Calculations on Au$_2$AgPd$_6$ (C2/m) with r2SCAN meta-GGA yield a volume per atom of 16 Å3/atom. With r2SCAN meta-GGA, we obtain for Zn$_2$Pd$_2$CaBa (P$\bar{3}$m1) a volume per atom of 24 Å3/atom. Calculations on RhGeO$_4$ (I4$_1$md) with r2SCAN meta-GGA yield a volume per atom of 10 Å3/atom. Calculations on AuK$_5$O$_2$Te (P4/mmm) with r²SCAN+rVV10 yield a volume per atom of 29 Å3/atom. Calculations on PmBr$_2$Cl (Cmcm) with r²SCAN+rVV10 yield a volume per atom of 28 Å3/atom. Calculations on PuLaNI$_2$Br (C2/m) with r²SCAN+rVV10 yield a volume per atom of 31 Å3/atom. Calculations on CuIrFe$_2$ (P4/mmm) with r2SCAN meta-GGA yield a volume per atom of 13 Å3/atom. With r2SCAN meta-GGA, we obtain for GaLa$_4$Ge$_2$ (I$\bar{4}$2d) a volume per atom of 30 Å3/atom. With r²SCAN+rVV10, we obtain for NaTlCe2Te4 (P2/m) a volume per atom of 35 Å3/atom. With r²SCAN+U, we obtain for Cu2Fe3P6TeO24 (P1) a volume per atom of 12 Å3/atom. With r2SCAN meta-GGA, we obtain for Zn$_2$RhBa$_3$ (Pnma) a volume per atom of 34 Å3/atom. Calculations on BaIn2Sb2 (R-3m) with r²SCAN+rVV10 yield a volume per atom of 35 Å3/atom. Calculations on IrTlLiF$_6$ (C2/c) with r2SCAN meta-GGA yield a volume per atom of 16 Å3/atom. Calculations on Y$_4$As$_2$PSe (P2/m) with r2SCAN meta-GGA yield a volume per atom of 24 Å3/atom. Calculations on Rh$_4$Ti (I4/m) with r2SCAN meta-GGA yield a volume per atom of 14 Å3/atom. With r2SCAN meta-GGA, we obtain for OsTl$_3$Cs$_2$O$_6$ (C2/m) a volume per atom of 20 Å3/atom. With r2SCAN meta-GGA, we obtain for Y2MnFeGe2C (Cm) a volume per atom of 17 Å3/atom. With r²SCAN+rVV10, we obtain for LaTlSeS (R3m) a volume per atom of 30 Å3/atom. With r2SCAN meta-GGA, we obtain for CuY$_2$FrS$_4$ (Cmcm) a volume per atom of 25 Å3/atom. Calculations on NiFeSrP$_2$ (I$\bar{4}$m2) with r2SCAN meta-GGA yield a volume per atom of 17 Å3/atom. Calculations on FeNbAs (F$\bar{4}$3m) with r2SCAN meta-GGA yield a volume per atom of 15 Å3/atom. Calculations on GaK$_3$Sb$_2$ (Ibam) with r²SCAN+rVV10 yield a volume per atom of 37 Å3/atom. With r2SCAN meta-GGA, we obtain for RuAc$_3$O$_8$ (C2/m) a volume per atom of 15 Å3/atom. With r2SCAN meta-GGA, we obtain for PuULi$_2$N$_4$ (I$\bar{4}$m2) a volume per atom of 13 Å3/atom. Calculations on Zr5Ge2 (C2/c) with r2SCAN meta-GGA yield a volume per atom of 21 Å3/atom. With r2SCAN meta-GGA, we obtain for Au$_2$PtMg$_3$Y$_3$ (P$\bar{6}$2m) a volume per atom of 22 Å3/atom. Calculations on BaCa3Pd (Cm) with r2SCAN meta-GGA yield a volume per atom of 40 Å3/atom. With r2SCAN meta-GGA, we obtain for SnY$_2$CaO$_6$ (R3) a volume per atom of 14 Å3/atom. With r²SCAN+U, we obtain for TaCrInO$_6$ (P4$_2$nm) a volume per atom of 11 Å3/atom. Calculations on Mo$_3$VNb (Cmcm) with r2SCAN meta-GGA yield a volume per atom of 16 Å3/atom. In the lab, C24H8 (Cmc21) shows a volume of 12.82 Å³/atom (156 K, diffraction). With r²SCAN+rVV10, we obtain for C24H8 (Cmc21) a volume per atom of 12 Å3/atom. With r2SCAN meta-GGA, we obtain for NaK$_4$F$_6$ (R$\bar{3}$c) a volume per atom of 17 Å3/atom.